PET-MAD-S 1.6+D3(BJ) (machine-learned potential) run on HgGeSe₂ (space group Pmn2₁), (001) biaxial strain, ε = -1.2% (remark: doubtful: it relaxed to a cell whose proportions differ from the given one's by over 8%) finished: strain energy = 1.216 meV per atom, ⟨σ_∥⟩ (tension positive) = -0.663 GPa
r2SCAN meta-GGA run on InGaPSb (space group R3m) finished: DOS within ~0.2 eV of E_F = 0.122 states/eV per atom
GGA-PBE run on VWO₄ (space group Cmmm), (010) biaxial strain, ε = +1% finished: longest O bond length in the first coordination shell = 2.025 Å, strain perpendicular to the (010) plane = -0.405 %
GFN1-xTB (tight binding) run on ordered Hf₀.₂₅Ti₀.₇₅O₂ (space group Immm), under uniaxial strain of +1.5% in the [010] direction finished: cell volume per atom = 10 Å3/atom
MACE-MPA-0+D3(BJ) (machine-learned potential) run on TaSbO₅ (space group Pmmm) finished: arithmetic mean of the Voigt and Reuss shear moduli = 69.28 GPa, Hill Young's modulus E_H = 184.7 GPa
GGA-PBEsol run on MnAs (manganese arsenide) (space group Pnma), (001) biaxial strain, ε = -1% finished: theoretical energy gap = 0.0 eV; vs lab value: unstrained MnAs (P63/mmc): band gap = 0 eV (a metal, no gap)
LAK run on zircon-type scandium phosphate finished: theoretical energy gap = 5.3 eV; vs lab value: optical gap = 7.5 eV (powder, exciton peak in VUV luminescence excitation spectrum)
PBE0@PBE run on ordered Ge₁.₅Si₁.₅N₄ (space group P31c), (0001) biaxial strain, ε = +1% finished: theoretical lowest direct bandgap = 5.697 eV
GGA-PBE run on chalcopyrite copper gallium telluride (space group I4̄2d), under uniaxial strain of -0.75% in the [001] direction finished: cell volume per atom = 28 Å3/atom
GGA-PBE run on FeRbTe₂ (space group C2/c), in the unit cell of KFeTe₂ finished: net spin moment = 0.0 μB/atom
GGA-PBE run on Cu₂O (cuprous oxide) (space group Pn3̄m), under uniaxial strain of +2% in the [110] direction finished: electron effective mass m* = 0.95 m_0; vs lab value: unstrained Cu2O (Pn-3m): electron mass = 0.99 m_e
r2SCAN meta-GGA run on PtAgCuAl (space group Pmmm), +1.6% uniaxial strain along [010], other dimensions held finished: DOS within ~0.2 eV of E_F = 0.340 states/eV per atom, average electron speed at the Fermi level = 7.824 10⁵ m/s, strain energy = 2.406 meV per atom, uniaxial tensile stress (negative in compression) = 3.640 GPa